First-principles data

beta-KrF2 (P42/mnm), at 4 GPa by HSE06+D3 -> lattice constant a 4.373 Å, lattice constant c 5.439 Å, density 3.890 g/cm³, mean distance to the nearest neighbour 1.865 Å, shortest distance from Kr to its first shell of neighbours 1.865 Å, longest distance from Kr to its first shell of neighbours 1.865 Å [experiment: KrF2 (P42/mnm) at ambient pressure: a = 4.585, c = 5.827 Å (193 K); KrF2 (solid) at ambient pressure: density = 3.22 g/cm³]
KCN (potassium cyanide) (R3m, No. 160) by HSE06 -> lattice constant a 5.438 Å, lattice constant c 7.053 Å, density 1.796 g/cm³, mean distance to the nearest neighbour 1.729 Å, shortest distance from K to its first shell of neighbours 2.846 Å, longest distance from K to its first shell of neighbours 3.213 Å [experiment: KCN (cubic, Fm-3m): density = 1.52 g/cm³ (298 K)]
AlAs2In2N (P-3m1, No. 164) by r²SCAN -> lattice constant a 3.632 Å, lattice constant c 9.351 Å, density 6.536 g/cm³, mean distance to the nearest neighbour 2.518 Å
GeNi3S4 (Fmm2, No. 42) by r²SCAN -> lattice constant a 7.193 Å, lattice constant b 7.203 Å, lattice constant c 10.25 Å, density 4.714 g/cm³, mean distance to the nearest neighbour 2.195 Å
intermetallic MgIr2Ga2 (P4/mbm, No. 127), at 1.5 GPa by r²SCAN -> lattice constant a 7.214 Å, lattice constant c 2.875 Å, density 12.17 g/cm³, mean distance to the nearest neighbour 2.576 Å, shortest distance from Mg to its first shell of neighbours 2.808 Å, longest distance from Mg to its first shell of neighbours 3.061 Å
scandium aluminum gallium nitride (ScAl2Ga2N5) (I-4m2, No. 119), -0.5% biaxial strain in the (001) plane by HSE06 -> lattice constant a 3.176 Å, lattice constant c 22.79 Å, density 4.456 g/cm³, mean distance to the nearest neighbour 1.934 Å, shortest distance from Sc to its first shell of neighbours 2.066 Å, longest distance from Sc to its first shell of neighbours 2.066 Å
Sb8Te3 (R-3m, No. 166) by r²SCAN+rVV10 -> lattice constant a 4.323 Å, lattice constant c 64.59 Å, density 6.465 g/cm³, mean distance to the nearest neighbour 2.980 Å [experiment: a = 4.271, c = 63.896 Å (powder, 90 K, diffraction)]
intermetallic Ru6Co6CuNi3 (Fmm2, No. 42) by r²SCAN -> lattice constant a 8.347 Å, lattice constant b 10.33 Å, lattice constant c 8.917 Å, density 10.37 g/cm³, mean distance to the nearest neighbour 2.521 Å
intermetallic Mn2Ga5 (P4/mbm, No. 127) by PBEsol -> lattice constant a 8.696 Å, lattice constant c 2.656 Å, density 7.582 g/cm³, mean distance to the nearest neighbour 2.591 Å, shortest distance from Ga to its first shell of neighbours 2.560 Å, longest distance from Ga to its first shell of neighbours 2.831 Å [experiment: a = 8.859, c = 2.709 Å (293 K, diffraction)]
Fe2CoPd3Ni2 (R3m), at 6 GPa by r²SCAN -> lattice constant a 2.620 Å, lattice constant c 50.14 Å, density 10.15 g/cm³, mean distance to the nearest neighbour 2.508 Å, shortest distance from Pd to its first shell of neighbours 2.596 Å, longest distance from Pd to its first shell of neighbours 2.811 Å
Nb2PtS4Se2 (C2/m, No. 12), -1.2% biaxial strain in the (010) plane by r²SCAN+D3(BJ) -> lattice constant a 12.03 Å, lattice constant b 3.318 Å, lattice constant c 9.817 Å, density 6.239 g/cm³, mean distance to the nearest neighbour 2.419 Å, shortest distance from S to its first shell of neighbours 2.315 Å
intermetallic Ta6Mo (I4/mmm, No. 139), -4.5% biaxial strain in the (110) plane by r²SCAN -> lattice constant a 3.285 Å, lattice constant c 22.18 Å, density 16.47 g/cm³, mean distance to the nearest neighbour 2.702 Å, shortest distance from Mo to its first shell of neighbours 2.680 Å, longest distance from Mo to its first shell of neighbours 2.870 Å
Br2Cl2I2Rb2Te (C2/m, No. 12), -1.5% uniaxial strain along [010] by HSE06 -> lattice constant a 11.00 Å, lattice constant b 11.15 Å, lattice constant c 7.850 Å, density 3.684 g/cm³, mean distance to the nearest neighbour 2.860 Å, shortest distance from I to its first shell of neighbours 2.928 Å
AgGaP2Se6 (P-31c, No. 163), -1% biaxial strain in the (0001) plane by HSE06+D3 -> lattice constant a 6.307 Å, lattice constant c 13.71 Å, density 5.016 g/cm³, mean distance to the nearest neighbour 2.293 Å, shortest distance from Se to its first shell of neighbours 2.185 Å, longest distance from Se to its first shell of neighbours 2.185 Å [experiment: unstrained AgGaP2Se6 (β, trigonal): density = 5.05 g/cm³ (calculated from lattice parameters, X-ray density); unstrained AgGaP2Se6 (P-31c): a = 6.375, c = 13.32 Å (diffraction)]
H16O4P2Sn6 (P-1, No. 2), +0.75% biaxial strain in the (100) plane by HSE06+D3 -> lattice constant a 5.675 Å, lattice constant b 7.585 Å, lattice constant c 11.50 Å, density 3.079 g/cm³, mean distance to the nearest neighbour 1.557 Å, shortest distance from Sn to its first shell of neighbours 1.697 Å
BaRh3Zn2 (P6/mmm) by r²SCAN -> lattice constant a 5.624 Å, lattice constant c 3.956 Å, density 8.839 g/cm³, mean distance to the nearest neighbour 2.674 Å, shortest distance from Ba to its first shell of neighbours 3.247 Å, longest distance from Ba to its first shell of neighbours 3.438 Å